Task: estimate the PBE result for TiTaO4 (space group Cmmm).
Answer: formation energy -2.85 eV atom⁻¹

Q: What does LDA give for Zn2Al5 (space group C2/m) (+3% biaxial strain in the (001) plane)?
A: The near-Fermi-level density of states (DOS, window half-width ≈ 0.2 eV) is 0.375 states/eV per atom.

Task: estimate the HSE06@PBE result for an ultrathin sheet of In3GaSe3S (+2.4% biaxial strain in its plane) (remark: doubtful).
Answer: IP 6.25 eV

Q: What does HSE06@PBE give for MgCdTe2 (space group P3m1) (+0.75% biaxial strain in the (0001) plane)?
A: The calculated band-gap energy is 2.08 eV.

Task: estimate the PBEsol result for Lu2CoIn3 (space group P63/mmc) (spins ferromagnetic).
Answer: near-Fermi-level density of states (DOS, window half-width ≈ 0.4 eV) 0.686 states/eV per atom, spin polarization around the Fermi energy 0.81 % and maximum local spin moment 0.158 μB

Q: What does r2SCAN give for TiO2-II (space group Pbcn) (at 6 GPa) (remark: doubtful)?
A: The m_e* is 2.10 m0.
As measured, TiO2 (anatase, I41/amd) at ambient pressure has an electron mass of 1 m_e (single crystal).

Q: What does PBEsol give for Ag3SBr (space group R3)?
A: The elastic stiffness c33 is 69.08 GPa, the elastic stiffness c44 is 12.01 GPa, the VRH Poisson's ratio is 0.392, the polycrystalline longitudinal sound velocity is 3.333 km s⁻¹, the polycrystalline shear wave velocity is 1.402 km s⁻¹ and the θ_D from the mean sound velocity is 170.8 K.

Q: What does LDA give for Mn2GaAl (space group Pmmm) (spins alternating (001) planes)?
A: The total magnetic moment per atom is 0.00 μ_B/atom.

Q: What does PBE give for HgCuAl2O4 (space group P-6m2)?
A: The average volume per atom is 11.6 Å³/atom.

Q: What does PET-OMAD-S (machine-learned potential) give for 4H diamond (C) (space group P63/mmc)?
A: The elastic stiffness c44 is 438.5 GPa, the VRH Poisson's ratio is 0.088, the Vickers hardness (empirical model) is 73.04 GPa, the polycrystalline longitudinal sound velocity is 17.39 km s⁻¹, the polycrystalline shear wave velocity is 11.68 km s⁻¹ and the θ_D from the mean sound velocity is 2136 K.
When C (cubic, Fd-3m) is measured, the longitudinal speed of sound is 18.108 km/s (298 K, quasi-isotropic). When C (diamond, Fd-3m) is measured, the Poisson's ratio is 0.069, the Knoop hardness is 7000 kgf/mm² (298 K), the transverse speed of sound is 12.8 km/s and the Debye temperature is 1860 K.

Q: What does vdW-DF-cx give for WSeTe (space group P-6m2) (+3% biaxial strain in the (0001) plane) (remark: doubtful: the gap is so narrow that the bands may be inverted)?
A: The hole eff. mass (directional harmonic avg.) is 0.722 m0.

Q: What does MACE-MPA-0 (machine-learned potential) give for Au2Na (space group Fd-3m)?
A: The average volume per atom is 21.1 Å³/atom.
Measurements on it find a volume of 20.16 Å³/atom (diffraction).

Task: estimate the PBE result for AlInGa2O6 (space group Cm).
Answer: average volume per atom 11.7 Å³/atom

Task: estimate the PBE result for Ag3In3BiSb (space group Pm).
Answer: formation energy 0.04 eV atom⁻¹

Task: estimate the revPBE+D3(BJ) result for Ga4P3As (space group Cm).
Answer: m_e* 0.10 m0

Task: estimate the PBEsol result for Ti4MoN5 (space group P-6m2).
Answer: formation energy -1.46 eV atom⁻¹

Q: What does LDA give for InGa3N4 (space group Cm) (+3% biaxial strain in the (100) plane, other dimensions held)?
A: The energy relative to the unstrained structure is 26.68 meV atom⁻¹ and the mean biaxial stress (tension positive) is 11.57 GPa.

Task: estimate the PET-OMat-S (machine-learned potential) result for WMoN2 (space group P-6m2) (-1.2% biaxial strain in the (0001) plane).
Answer: average volume per atom 10.0 Å³/atom

Q: What does BLYP give for V2Ir3Cu3 (space group P-4m2) (at 10 GPa)?
A: The calculated band-gap energy is 0.00 eV.

Task: estimate the PBE result for Ba2LaTaO6 (space group R-3).
Answer: lowest optical phonon frequency at Γ (imaginary shown as negative) 31.60 cm⁻¹

Task: estimate the SevenNet-l3i5 (machine-learned potential) result for AgTlSe2 (space group I-4m2) (remark: doubtful: it relaxed to a cell whose proportions differ from the given one's by over 8%).
Answer: formation energy -0.02 eV atom⁻¹

Task: estimate the PET-OMat-S (machine-learned potential) result for GeSi6C (space group Pm) (+2% biaxial strain in the (010) plane).
Answer: energy relative to the unstrained structure 9.378 meV atom⁻¹ and mean biaxial stress (tension positive) 4.084 GPa

Q: What does WC give for Pd4Au3Ag2In3 (space group P-3m1)?
A: The near-Fermi-level density of states (DOS, window half-width ≈ 0.4 eV) is 0.343 states/eV per atom.

Task: estimate the PBE result for a sheet of NbCoTe2 (+2% biaxial strain in its plane).
Answer: E_vac − E_F 4.49 eV